DFT results

According to r²SCAN+rVV10, tetragonal Li2ZrCl6 [P4_2/mnm] has a mean atomic volume of 22.1 Å³/atom.

At the DFT-r2SCAN level, trigonal Mg2Zn [P-3] shows a mean atomic volume of 19.2 Å³/atom.

According to DFT-r2SCAN, NaZrIr5Si2 [P4/mmm] has a mean atomic volume of 16.0 Å³/atom.

At the DFT-r2SCAN level, Mg15ZnS16 [Cmm2] shows a mean atomic volume of 22.5 Å³/atom.

According to r²SCAN+rVV10, rhombohedral Li2TlMgSbSe4 [R3m] has a mean atomic volume of 23.9 Å³/atom.

According to r²SCAN+rVV10, orthorhombic CuBSe2 [C222] has a mean atomic volume of 16.7 Å³/atom.

At the DFT-r2SCAN level, triclinic Mg16Ge10Si6AsN31 [P1] shows a mean atomic volume of 11.6 Å³/atom.

According to DFT-r2SCAN, Ni3Pt4Al [P4/mmm] has a mean atomic volume of 13.3 Å³/atom.

According to r²SCAN+rVV10, tetragonal CuAlI4 [P-42c] has a mean atomic volume of 35.2 Å³/atom.

Experimentally, SrPbO3 (Pnma) has a volume of 14.54 Å³/atom (diffraction). At the DFT-r2SCAN level, orthorhombic SrPbO3 shows a mean atomic volume of 14.8 Å³/atom.

At the DFT-HSE06 level, monoclinic KLaMnWO6 [P2_1] shows a mean atomic volume of 13.0 Å³/atom.

Experiment gives NbS (P-6m2) a volume of 15.55 Å³/atom (diffraction). According to DFT-r2SCAN, tetragonal NbS [I4_1md] has a mean atomic volume of 15.6 Å³/atom.